MoFeB [#69] by GGA-PBEsol (remark: doubtful: it includes the strain energy of another functional's geometry) => formation energy -0.22 eV per atom
Sc2InAlO6 [#146], +1% biaxial strain in the (0001) plane by GGA-PBE => strain normal to the (0001) plane -0.804 %
MgLuIn3Zn3 [#115] by PET-OMat-S (machine-learned potential) => formation energy -0.14 eV per atom
Cu2GaAlO4 [P-3m1], +1% uniaxial strain along [11-20] by SevenNet-0 (machine-learned potential) => volume 10.9 Å³ per atom
SnSSe, two-dimensional structure, +2.4% uniaxial strain along a shortest lattice vector, other dimensions held by GLLB-SC => mean electron effective mass 0.37 electron masses
BiS2 [C2/m] by PBE+D3(BJ) => calculated band gap 1.00 eV [experiment: band gap 1.1 eV (monoclinic high-pressure phase, powder, UV-Vis-NIR spectroscopy)]
RuCoNiAl6 [#156], on the lattice of RuCoNiSi6 by r2SCAN meta-GGA => density of states within about 0.2 eV of the Fermi level 0.414 states/eV per atom
BaSrZrHfO6 [#47] by GGA-PBEsol => lattice constant a 4.142 Å, lattice constant b 5.860 Å, lattice constant c 5.863 Å, density 6.893 g/cm³, mean distance to the nearest neighbour 2.236 Å, shortest distance from Sr to its first shell of neighbours 2.912 Å
InLiH2F2 [#160], at 6 GPa by optB88-vdW => mean electron effective mass 0.49 electron masses
Ti6CP5 [#10] by GGA-PBEsol => density 4.441 g/cm³, mean distance to the nearest neighbour 2.331 Å, lattice constant a 5.992 Å, lattice constant b 3.384 Å, lattice constant c 8.373 Å, β of the conventional cell 90.55 °
WMoSe4 [P-6m2], -1% biaxial strain in the (0001) plane by rev-vdW-DF2 => mean electron effective mass 0.49 electron masses
Pt7Au [Fm-3m] by GGA-PBEsol => bulk modulus 272 GPa